1. ordered Mg$_{0.2}$Cd$_{0.4}$Zn$_{0.4}$O (I$\bar{4}$m2, #119), neutral Li in an interstitial position (Li$_{\mathrm{i}}$), 50-atom cell, chemical potentials of the pure elements: PBEsol+D3 (remark: doubtful: it includes the strain energy of another functional's geometry) formation energy -1.59 eV
2. VSiTe (P4/nmm, #129), 2D form, thickness of 3 layers: rVV10 (remark: doubtful) cleavage energy 0.51 J/m2
3. SnSSe (R3m, #160), neutral S vacancy (VS) (site 2 of 2), 24 atoms/cell: HSE06 theoretical widest gap near the Fermi level 1.112 eV, theoretical gap between filled and empty levels 1.112 eV [expt.: SnSSe (alloy, P-3m1): band gap 1.59 eV (nanostructure, diffuse reflectance)]
4. Ba2Au6ZnGa (R-3m), Cd substituting for Ga, 1 in 4: BEEF-vdW (remark: doubtful: it includes the strain energy of another functional's geometry) substitution energy 0.86 eV
5. β-TeI (C2/m, #12), 2D form, thickness of 2 layers: HISS theoretical band gap 1.86 eV [expt.: bulk TeI (β, C2/m): band gap 0.78 eV (single crystal, thermal gap from conductivity, electrical conductivity vs temperature)]
6. ZrPd$_3$Ge$_2$ (zirconium palladium germanide) (Pmc2$_1$, #26), substitutional Hf on the Zr site (HfZr), 1 out of 4: r2SCAN+SOC density of states within about 0.4 eV of the Fermi level 0.512 states/eV per atom
7. CuGaSi$_2$O$_6$ (R3, #146): r2SCAN formation energy -2.20 eV/atom
8. CaMnF$_6$ (calcium manganese fluoride) (C2/m, #12), (010) face, 11.4 Å slab: HSE06 electron affinity 5.72 eV
9. ordered Ga$_{0.375}$Al$_{0.625}$P$_{0.625}$Sb$_{0.375}$ (Pmm2, #25), substitutional Si on the Al site (SiAl) (site 2 of 5), 1 out of 10: HSE06 (remark: doubtful: it includes the strain energy of another functional's geometry) substitution energy 1.82 eV
10. PdAuAgIn intermetallic (I$\bar{4}$m2, #119): r2SCAN volume 17.4 Å³/atom
11. ordered Hf$_{1.5}$Ti$_{0.5}$CN (P4/mmm, #123), neutral Ti vacancy (VTi), 32-atom cell, chemical potentials of the pure elements: r2SCAN formation energy 3.52 eV
12. CaAlSi (calcium aluminum silicide) (I4$_1$md, #109), (100) face, 4.2 Å slab: PBEsol mean distance to the nearest neighbour 2.645 Å, distance between the film's outermost nuclei 3.150 Å, shortest distance between two atoms 2.492 Å
13. CaPS3 (C2/m), sheet, 1 layer: HSE06+D3(BJ) theoretical smallest direct gap 3.737 eV
14. CaRh$_4$P$_3$ (calcium rhodium phosphide) (P4/mmm, #123), neutral Rh vacancy (VRh), 32 atoms/cell: SCAN+rVV10 density of states within about 0.4 eV of the Fermi level 0.366 states/eV per atom
15. Co$_3$Pt$_3$Ni$_2$ intermetallic (Immm, #71), (100) face, 7.3 Å slab: r2SCAN surface energy 2.25 J/m2
16. In$_3$NPAs (Cm, #8), neutral As interstitial (As$_{\mathrm{i}}$), 36 atoms/cell: r2SCAN (remark: doubtful: the moment doesn't fit the electron count, so bands are partly filled on this k-mesh) net spin moment of the cell 0.889 μB, largest spin moment on one atom 0.133 μB
17. SrZn$_2$ intermetallic, (10$\bar{1}$1) thin film, around 14 angstroms thick, outermost strontium swapped out for europium: HISS theoretical band gap 0.00 eV
18. ScIn$_2$N$_3$ (scandium indium nitride) (Immm, #71): r2SCAN+rVV10+SOC volume 12.1 Å³/atom
19. V (Pm$\bar{3}$n, #223), (001) face, 8.9 Å slab: MS-PBEl theoretical band gap 0.00 eV [expt.: bulk V (Im-3m): band gap 0 eV (a metal, no gap)]
20. LaScZnIn intermetallic (P4$_2$/mmc, #131): TM formation energy -0.27 eV/atom
21. KFeFCl$_2$ (P4/mmm, #123), substitutional Ba on the K site (BaK), 1 out of 6: PBEsol (remark: doubtful) net spin moment of the cell 0.000 μB, largest spin moment on one atom 3.217 μB
22. ordered InAs$_{0.5}$Sb$_{0.5}$ (Pmc2$_1$, #26): TM (remark: doubtful: it includes the strain energy of another functional's geometry) formation energy -0.08 eV/atom
23. Tl$_2$TiCl$_2$Br$_4$ (C2/m, #12), (110) face, 11.5 Å slab: r2SCAN surface energy 0.07 J/m2
24. Ir3PtGe4 (Pm), Ru substituting for Ir (site 1 of 3), 1 in 12: rev-vdW-DF2 (remark: doubtful: it includes the strain energy of another functional's geometry) substitution energy 0.34 eV
25. NiC$_2$N$_2$Se$_2$ (C2/m, #12): LDA+U largest spin moment on one atom 1.371 μB
26. ZrNbSb (zirconium niobium antimonide) (Pnma, #62), neutral Zr vacancy (VZr), 24-atom cell, chemical potentials of the pure elements: PBEsol formation energy 2.40 eV
27. Zr$_3$VS$_8$ (zirconium vanadium sulfide) (R$\bar{3}$m, #166): r2SCAN+rVV10 magnetic moment 0.08 μB/atom
28. Ca$_4$AuSnN$_2$ (calcium gold tin nitride) (Amm2, #38): r2SCAN+SOC (remark: doubtful: it includes the strain energy of another functional's geometry) formation energy -0.88 eV/atom
29. ZrNbRuC (zirconium niobium ruthenium carbide) (P$\bar{6}$m2, #187), substitutional Ti on the Nb site (TiNb), 1 out of 8: HSE06 density of states within about 0.4 eV of the Fermi level 0.474 states/eV per atom
30. Th3P4-type La$_3$S$_4$, substitutional C on the S site (CS), 1 out of 16: HSE06 (remark: doubtful: the average over energy may be far from the value at the Fermi level itself, and can even change the other way) density of states within about 0.4 eV of the Fermi level 0.439 states/eV per atom
31. BaZnSe$_2$ (barium zinc selenide) (P4$_2$/m, #84), (101) face, 8.5 Å slab: r2SCAN electron affinity 2.88 eV
32. V$_3$GaO$_8$ (vanadium gallium oxide) (Cm, #8), substitutional Ti on the vanadium site (Ti$_{\mathrm{V}}$) (site 1 of 3), x_Ti = 11.1%: MS-B86bl net spin moment of the cell 5 μB, largest spin moment on one atom 1.029 μB